1T-SnSe2 (space group P-3m1, trigonal), +1.2% biaxial strain in the (0001) plane
functional: revPBE+D3(BJ)
volume: 24.9 Å³ per atom
measured: unstrained SnSe2 (P-3m1): volume 25.64 Å³/atom (diffraction)

MgZnO2 (space group P-4m2, tetragonal), +1% biaxial strain in the (001) plane
functional: DFT (LDA)
volume: 11.6 Å³ per atom

WMoCo6 (space group P4/mmm, tetragonal)
functional: EAM (force field)
volume: 12.3 Å³ per atom

Li2GeMoO6 (space group R-3, rhombohedral)
functional: MS2
volume: 9.5 Å³ per atom

AlGaP2 (space group P-4m2, tetragonal)
functional: PET-OMAD-S (machine-learned potential)
volume: 20.3 Å³ per atom

CoFe (space group Cmmm), +1% uniaxial strain along [001]
functional: PET-OMat-S (machine-learned potential)
volume: 11.4 Å³ per atom
measured: unstrained CoFe (Pm-3m): volume 11.66 Å³/atom (diffraction)

NaLiFeF5 (space group P-1, triclinic)
functional: PBE+U
volume: 12.9 Å³ per atom

wurtzite MgO (space group P63mc, hexagonal)
functional: DFT (LDA)
volume: 11.7 Å³ per atom
measured: MgO (Fm-3m): volume 9.34 Å³/atom (diffraction)

Li2TaNbO6 (space group R3, rhombohedral), -1.5% biaxial strain in the (11-20) plane
functional: DFT-PBEsol
volume: 10.3 Å³ per atom

orthorhombic LaLuO3
functional: DFT-PBE
volume: 14.7 Å³ per atom

Ba3B6Ge2O16 (space group P-1, triclinic), +2% biaxial strain in the (001) plane
functional: PET-OMAD-S (machine-learned potential)
volume: 12.1 Å³ per atom
measured: unstrained Ba3B6Ge2O16 (P-1): volume 11.74 Å³/atom (293 K, diffraction)

Ba2ZrTiO6 (space group P4/mmm, tetragonal), -0.5% uniaxial strain along [001]
functional: DFT-PBEsol
volume: 13.7 Å³ per atom